{"compound": "AlGaSb2", "space_group": "R3m", "system": "1 + 1 superlattice", "method": "DFT (r2SCAN)", "volume per atom [Å^3/atom]": 29}
{"compound": "δ′-NbN", "space_group": "#194", "method": "DFT (r2SCAN)", "remark": "without LO-TO splitting", "highest optical phonon frequency at Γ [cm-1]": 664}
{"compound": "triclinic LiCuGa2Se3S", "space_group": "#1", "method": "r2SCAN+rVV10", "electron effective mass [m0]": 0.18}
{"compound": "trigonal ScAgSe2", "space_group": "#164", "system": "under 1 GPa", "method": "DFT (PBEsol)", "remark": "without LO-TO splitting", "highest optical phonon frequency at Γ [cm-1]": 264}
{"compound": "rhombohedral KInC2O6", "space_group": "#148", "method": "DFT (LDA)", "computed band gap [eV]": 3.5}
{"compound": "tetragonal NaAgZnSnS4", "space_group": "#82", "method": "DFT (r2SCAN)", "unit cell dimension a [Å]": 5.462, "unit-cell edge length c [Å]": 12.72, "theoretical density [g cm⁻³]": 3.878, "average nearest-neighbour interatomic distance [Å]": 2.431}
{"compound": "tetragonal Cs2SrF4", "space_group": "#139", "system": "under 4 GPa", "method": "DFT (r2SCAN)", "volume per atom [Å^3/atom]": 22}
{"compound": "cubic Pd7Co", "space_group": "#225", "method": "optB86b-vdW+SOC", "density of states within about 0.2 eV of the Fermi energy [states/eV per atom]": 1.751, "largest local magnetic moment (spin contribution) [μ_B]": 2.131, "highest atom-resolved orbital moment m_L in absolute value [μ_B]": 0.153}
{"compound": "CaNi2Zn2", "space_group": "I4/mmm", "method": "PET-OMat-S (machine-learned potential)", "min. optical phonon freq. at Γ (imag. as negative) [cm-1]": 98.05}
{"compound": "cubic Ca3GaO", "space_group": "#221", "system": "biaxial ε_∥ = -0.8%, (001) plane", "method": "DFT (PBEsol)", "remark": "doubtful", "min. optical phonon freq. at Γ (imag. as negative) [cm-1]": 108.3}
{"compound": "herzenbergite (SnS)", "system": "under 3 GPa", "method": "DFT (PBEsol)", "computed smallest direct gap [eV]": 0.509, "experimental value": "SnS (orthorhombic layered, Pnma) at ambient pressure: smallest direct gap = 1.33 eV (single crystal, 300 K, spectroscopic ellipsometry)"}
{"compound": "Sr2CuAgAl4Si2", "space_group": "C2", "method": "hybrid DFT (HSE06)", "ΔH_f [eV per atom]": -0.3}
{"compound": "hexagonal WPt3", "space_group": "#194", "method": "MACE-MPA-0 (machine-learned potential)", "volume per atom [Å^3/atom]": 15}
{"compound": "Ga2MoWO8F2", "space_group": "P-4m2", "system": "+1.6% uniaxial strain along [100]", "method": "DFT (r2SCAN)", "E(ε) − E(0) [meV/atom]": 1.950, "uniaxial stress (tension positive) [GPa]": 2.993}
{"compound": "hexagonal Ta4SnC2P", "space_group": "#187", "method": "DFT (PBEsol)", "incompressibility [GPa]": 213}
{"compound": "monoclinic CuInSn", "space_group": "#11", "method": "DFT (PBEsol)", "longitudinal sound velocity v_l (polycrystalline) [km/s]": 3.491, "v_t (polycrystal) [km/s]": 1.698, "Debye temperature (elastic) [K]": 205.3}
{"compound": "hexagonal Ta4SbC2As", "space_group": "#187", "method": "DFT (PBEsol)", "min. optical phonon freq. at Γ (imag. as negative) [cm-1]": 72.15, "phonon contribution to the basal-plane electrical resistivity at room temperature [μΩ·cm]": 28.84, "phonon contribution to the c-axis resistivity at room temperature [μΩ·cm]": 29.37, "λ": 0.534, "mean free path of electrons at room temperature [nm]": 5.484}
{"compound": "rhombohedral CsKBrI", "space_group": "#160", "method": "DD-r2SCANH", "computed smallest direct gap [eV]": 6.551}
{"compound": "tetragonal Hf3Si2", "space_group": "#127", "system": "biaxial ε_∥ = -1%, (001) plane", "method": "DFT (r2SCAN)", "remark": "without LO-TO splitting", "highest optical phonon frequency at Γ [cm-1]": 434}
{"compound": "trigonal YScCu2Ga2", "space_group": "#164", "method": "SevenNet-0 (machine-learned potential)", "volume per atom [Å^3/atom]": 18}
{"compound": "Co2NiFe3", "space_group": "C2/m", "method": "DFT (LDA)", "density of states within about 0.4 eV of the Fermi energy [states/eV per atom]": 1.175, "spin polarization around the Fermi energy [%]": -35.01, "largest local magnetic moment (spin contribution) [μ_B]": 2.548}
{"compound": "2H delafossite AgAlO2", "method": "CHGNet 0.3.0 (machine-learned potential)", "volume per atom [Å^3/atom]": 11, "experimental value": "volume = 11.09 Å³/atom (diffraction)"}
{"compound": "HfZrS2Te2", "space_group": "P-3m1", "system": "+1% biaxial strain in the (0001) plane", "method": "r2SCAN+rVV10", "volume per atom [Å^3/atom]": 27}
{"compound": "orthorhombic Nb5Si", "space_group": "#65", "method": "DFT (r2SCAN)", "min. optical phonon freq. at Γ (imag. as negative) [cm-1]": 97.85}
{"compound": "cubic CdAgRhH6", "space_group": "#216", "method": "sX-LDA", "computed band gap [eV]": 2.9}
{"compound": "MgY3C", "space_group": "Pm-3m", "system": "+3% uniaxial strain along [110]", "method": "DFT (PBEsol)", "volume per atom [Å^3/atom]": 24}
{"compound": "tetragonal ScAlN2", "space_group": "#115", "system": "biaxial ε_∥ = -1%, (001) plane", "method": "WC", "E(ε) − E(0) [meV/atom]": 1.361, "mean in-plane stress σ_∥ (positive = tensile) [GPa]": -1.789}
{"compound": "tetragonal LaAu4ZnIn", "space_group": "#119", "system": "cell parameters taken from SrAu4ZnIn", "method": "DFT (PBEsol)", "average nearest-neighbour interatomic distance [Å]": 2.806, "average of the 20 shortest interatomic distances from the La site [Å]": 3.478}
{"compound": "hexagonal CaLa3", "space_group": "#187", "system": "cell parameters taken from CaY3", "method": "DFT (r2SCAN)", "c-axis resistivity–mean free path product [10⁻¹⁶ Ω m²]": 35.37}
{"compound": "orthorhombic PtBiTe", "space_group": "#31", "system": "uniaxially strained by +2.4% along [001]", "method": "DFT (PBEsol)", "min. optical phonon freq. at Γ (imag. as negative) [cm-1]": 51.36}
{"compound": "VInPF6", "space_group": "P3", "method": "PBEsol+SOC", "remark": "doubtful", "electron effective mass [m0]": 1.63}
{"compound": "rhombohedral Ba3Sc4O9", "space_group": "#148", "method": "mBEEF", "remark": "doubtful", "electron effective mass [m0]": 0.95}